Simulation summary

rVV10 predicts that ZnTe in P4/nmm has a volume of 28 Å3/atom. In the lab, ZnTe (F-43m) shows a volume of 28.22 Å³/atom (diffraction). SevenNet-l3i5 (machine-learned potential) gives LaV6Sn6 in P6/mmm, #191 a volume of 19 Å3/atom. BEEF-vdW gives SrAg2TeS in Cmcm, #63 a volume of 27 Å3/atom. PET-MAD-S 1.6 (machine-learned potential) predicts that Ti3Al in I4/mmm, #139 has a volume of 17 Å3/atom. When Ti3Al (P63/mmc) is measured, the volume is 16.72 Å³/atom (300 K, diffraction). SevenNet-l3i5 (machine-learned potential) gives LaIrIn2 in Cmcm, #63 a volume of 24 Å3/atom. Stillinger-Weber (force field) predicts that Cd8Hg2TeS3Se6 in Pm, #6 has a volume of 27 Å3/atom. r²SCAN gives Au5Zn2Al2 in C2/m a volume of 17 Å3/atom. GGA-PBEsol predicts that MoPt2 in Immm, #71 has a volume of 15 Å3/atom. When it is measured, the volume is 15.06 Å³/atom (diffraction).